Calculated properties

Compound  Space group  System  Functional  Remark  Result  measured
ZrRh3Au2  R3m  -  DFT (r2SCAN)  -  density 13.33 g/cm³; energy above competing phases 193 meV/atom; cohesive energy 5.11 eV/atom; states at Fermi level 0.84 per eV per atom  -
Li13Zn11N12  P1  -  DFT (r2SCAN)  -  volume 9.5 Å³/atom  -
ordered Ge0.5Si1.5HCl  Pm  -  DFT (r2SCAN)  -  magnetic moment 0.00 μB/atom  -
Sc2Hf3Si3  P63/mcm  -  DFT (r2SCAN)  -  mean energy of a set of vacancies 2.67 eV  -
ScZrRh2SbTe  P-4m2  H interstitial defect (H_i)  r2SCAN+rVV10, against HSE06's band edges  -  defect's donor level, below the conduction-band bottom 0.66 eV; defect's acceptor level, above the valence-band top 0.63 eV; defect's deepest level, from the nearer band edge 0.63 eV; formation energy of interstitial H⁺ at the valence-band top 1.20 eV  -
Na2O2  P-62m  -  DFT (PBEsol)  -  volume 12.3 Å³/atom  volume = 12.48 Å³/atom (diffraction)
HfCdB  P-3m1  -  r2SCAN+rVV10  -  bulk modulus 127 GPa  -
LiTaN2  R-3m  (0001) facet, different surface termination  DFT (r2SCAN)  may be polar  surface energy 2.02 J/m2  -
Sr8Bi8O19  P21/m  (100) facet, slab: large  the study of adsorption in HSE06 (starting from r2SCAN's structures)  -  adsorption energy of H by HSE06 0.21 eV  -
KDySiO4  Pnma  neutral O vacancy, O-rich  DFT (r2SCAN)  -  formation energy 6.21 eV  -
BaNi2P4  Fddd  (015) surface, no spin  DFT (r2SCAN)  -  surface energy 0.72 J/m2  -
Zn7Mo15TcO52(PO4)  P1  -  DFT (r2SCAN)  -  density 3.43 g/cm³; cohesive energy 5.25 eV/atom  -
Al3H4F5  C2/c  -  hybrid DFT (HSE06)  -  formation energy -2.05 eV/atom  -
Ni2Pt3  I4/mmm  -  DFT (r2SCAN)  -  density 17.19 g/cm³; energy above competing phases 3 meV/atom; cohesive energy 5.39 eV/atom; states at Fermi level 0.89 per eV per atom  -
Zn2In2GaAs3Te2  P1  -  r2SCAN+rVV10  -  formation energy -0.41 eV/atom  -
Cs6CdCl8  Fm-3m  -  r2SCAN+rVV10  -  formation energy -2.12 eV/atom  -
ordered Cs1.5Na0.5Cd2Te3  F222  (001) facet  r2SCAN+rVV10  may be polar  surface energy 0.66 J/m2  -
calcium telluride  P63/mmc  -  r2SCAN+rVV10  -  volume 39.2 Å³/atom  CaTe (Fm-3m): volume = 31.93 Å³/atom (diffraction)
Pd2InAl  P4/mmm  temperature: 1200  PET-MAD, by classical dynamics  -  mean linear thermal expansion from 300 K to 1200 K in dynamics under a universal potential 19.5 10⁻⁶/K  -
CaY2Te4  Pnma  (110) facet  r2SCAN+rVV10  perhaps lowered by a distortion  surface energy 0.45 J/m2  -
ZnGa2GeN4  P-42m  -  DFT (r2SCAN)  -  formation energy -0.44 eV/atom  -
Zn2AsBr  I-42d  -  hybrid DFT (HSE06)  -  computed least direct gap 2.30 eV; computed band gap with spin-orbit coupling 2.18 eV  -
rock salt titanium monocarbide  Fm-3m  -  DFT (r2SCAN)  -  elongation of the equilibrium shape 1; flatness of the equilibrium shape 1; share of the equilibrium shape on its main form of face 100 %; mean surface energy of the equilibrium shape 1.78 J/m²; formation energy of a 5 nm particle -0.812 eV per atom  mean surface energy = 1.19 J/m² (polycrystal)
Ag2Al6AsP3S4  P2/m  -  hybrid DFT (HSE06)  -  complexity factor of the holes in HSE06 2.3; hole mass in HSE06, in the lightest direction 0.22 mₑ; hole mass in HSE06, in the heaviest direction 17.14 mₑ; least vertical distance from the holes' band to the next, near its edge, in HSE06 0.01 eV; assured complexity factor of the holes in HSE06 2.3; assured density-of-states mass of the holes in HSE06 1.00 mₑ  -